| compound | space group | observed | functional | result |
|---|---|---|---|---|
| NaFeF3 | Cmcm | NaFeF3 (Pnma): ordered moment 4.25 μB (for Fe, at 2 K, by neutron diffraction, on a powder) | r2SCAN | maximum local spin moment 3.704 Bohr magnetons |
| Mo | Im-3m | bulk modulus 273 GPa (bcc, powder, 300 K, synchrotron XRD in diamond anvil cell) | CHGNet 0.3.0 (machine-learned potential) | K_0 292 GPa |